DFT results

We ran GGA-PBEsol on In3BSbPAs2 in Cm and found that its V/N is 24.6 Å^3/atom.
When Li2ThSnSe4 in P2/m (-3% biaxial strain in the (001) plane) is calculated with rVV10, the V/N is 24.5 Å^3/atom.
We ran SCAN on Cs2GeCl5Br in I4mm and found that its V/N is 30.8 Å^3/atom.
We ran r²SCAN on Ba2AlSi3 in Imm2 and found that its V/N is 26.5 Å^3/atom.
We ran HSE on LaIrAl3 in I4mm and found that its V/N is 20.2 Å^3/atom.
When TiRu2NiAl2 in Cmmm is calculated with HSE, the V/N is 13.1 Å^3/atom.
We ran GGA-PBEsol on BaMnWO6 in P312 (uniaxial strain ∥ [11-20]: +1%) and found that its V/N is 14.2 Å^3/atom.
When ordered Ga0.5Al0.5P in C2/m (pressurized to 1 GPa) is calculated with GFN1-xTB (tight binding), the V/N is 22.7 Å^3/atom.
We ran r²SCAN on Be3ZnS2Se2 in R3m ((0001)-plane biaxial strain: -1.5%) and found that its V/N is 16.7 Å^3/atom.
We ran PET-OMat-S (machine-learned potential) on Ta2Nb2VN5 in P-6m2 and found that its V/N is 10.6 Å^3/atom.
When Ga2B5As2Sb5 in R3m is calculated with GGA-PBEsol, the V/N is 19.1 Å^3/atom.
When PtNiCu2 in I4/mmm is calculated with LDA, the V/N is 11.8 Å^3/atom.
When HfZrO4 in P21/c is calculated with GGA-PBEsol, the V/N is 12.5 Å^3/atom.
We ran PET-OMat-S (machine-learned potential) on Mn4Ru2Al3Ga3 in I4/mmm and found that its V/N is 13.5 Å^3/atom.
When Ru2Ni in P-62m is calculated with r²SCAN, the V/N is 12.6 Å^3/atom.
We ran r²SCAN on Sc2Pt3Al in R-3m and found that its V/N is 16.9 Å^3/atom.
When scheelite-type scandium orthovanadate is calculated with PET-OMat-S (machine-learned potential), the V/N is 10.8 Å^3/atom. In experiments on ScVO4 (I41/amd), the volume is 11.72 Å³/atom (diffraction).
We ran GGA-PBEsol on palmierite-type strontium orthovanadate ((0001)-plane biaxial strain: -3.6%) and found that its V/N is 13.1 Å^3/atom. Measurements on unstrained Sr3V2O8 (R-3m) find a volume of 14.10 Å³/atom (diffraction).
We ran r²SCAN on NbNiSi2 in P4/nmm and found that its V/N is 13.7 Å^3/atom.
We ran GGA-PBEsol on antifluorite dimagnesium silicide ((111)-plane biaxial strain: -2%) and found that its V/N is 20.4 Å^3/atom. Measurements on unstrained Mg2Si (Fm-3m) find a volume of 21.34 Å³/atom (diffraction).
When PtNi3Ge2 in P4mm is calculated with HSE, the V/N is 12.8 Å^3/atom.
When ordered MgSe0.25Te0.75 in Pmn2_1 is calculated with r²SCAN, the V/N is 31.8 Å^3/atom.
When Ti2Ge in P-62m is calculated with r2SCAN+SOC, the V/N is 16.2 Å^3/atom.
We ran r²SCAN on IrPt3Rh4 in R-3m (pressurized to 4.5 GPa) and found that its V/N is 14.2 Å^3/atom.